| Formula | Symmetry | System | Method | Remark | Volume [Å³/atom] | experimental value |
|---|---|---|---|---|---|---|
| ordered ZnSn₀.₅Ge₀.₅O₃ | R3 | - | DFT (LDA) | - | 10.2 | - |
| Fe₅NiO₈ | R3̄m | -0.5% (0001) biaxial strain | PET-OMat-S (machine-learned potential) | not the ground state | 11.0 | - |
| ordered Sn₀.₅Si₀.₅O₂ | P2 | - | MACE-MPA-0 (machine-learned potential) | - | 14.8 | - |
| LiPt₇ | Fm3̄m | - | GFN1-xTB (tight binding) | - | 15.6 | volume = 14.41 Å³/atom (diffraction) |